Simulation summary

MnP-type PdSi (Pnma) was studied in rev-vdW-DF2, where its V/N equals 14.9 Å3/atom. Experimentally, it has a volume of 14.51 Å³/atom (diffraction).
Cd3MgS2Se2 (#160) was studied in PBEsol+D3(BJ), where its calculated band gap E_g equals 1.01 eV.